{"compound": "C1 N3 Nb2 Ti2", "space_group": "P2/m, no. 10", "method": "r2SCAN", "mean distance from the Ti site to its 6 nearest neighbours [Å]": 2.176}
{"compound": "Zn4SSe3", "space_group": "P-43m", "method": "LDA", "volume [Å³/atom]": 20.7}
{"compound": "2H-NbS₂", "system": "uniaxial strain ∥ [112̄0]: +3%", "method": "LDA", "calculated band gap [eV]": 0.00, "experiment": "unstrained NbS2 (P63/mmc): band gap = 0 eV (a metal, no gap)"}
{"compound": "Cu2 La1 O4 Y1", "space_group": "P6̄m2, no. 187", "system": "(2+2) SL", "method": "HSE06", "energy of formation [eV/atom]": -2.50}
{"compound": "ordered Cs₂NaP₀.₅As₀.₅", "space_group": "P6̄m2, no. 187", "method": "PBEsol", "energy of formation [eV/atom]": -0.30}
{"compound": "Cu2 Pt3", "space_group": "R3̄m, no. 166", "system": "under 4 GPa pressure", "method": "PBEsol", "remark": "without LO-TO splitting", "top optical phonon [cm-1]": 256}
{"compound": "Ca4PtPd", "space_group": "C2/m", "method": "PET-OMat-S (machine-learned potential)", "bulk modulus [GPa]": 19}
{"compound": "Rb2NaNbSe4", "space_group": "I-42m", "method": "PBEsol", "static permittivity": 8.9}
{"compound": "Ir1 Nb1 Ni1 Zn1", "space_group": "I4̄m2, no. 119", "method": "r2SCAN", "remark": "doubtful: two programs disagree under PBEsol", "resistivity times mean free path, ρλ (along c) [10⁻¹⁶ Ω m²]": 63.06}
{"compound": "Pd3 Zr1", "space_group": "I4/mmm, no. 139", "system": "at the lattice parameters of TaPd₃", "method": "PBEsol", "resistivity from phonons at 300 K (in the basal plane) [μΩ cm]": 9.512, "resistivity from phonons at 300 K (along c) [μΩ cm]": 9.462, "electron-phonon coupling constant λ": 0.163, "electrons' mean free path at 300 K [nm]": 18.19}
{"compound": "GaNbO4", "space_group": "F-43m", "method": "DSH", "calculated band gap [eV]": 9.23}
{"compound": "Ag1 Ca1 In5", "space_group": "P4/mmm, no. 123", "method": "PBEsol", "bulk modulus [GPa]": 50}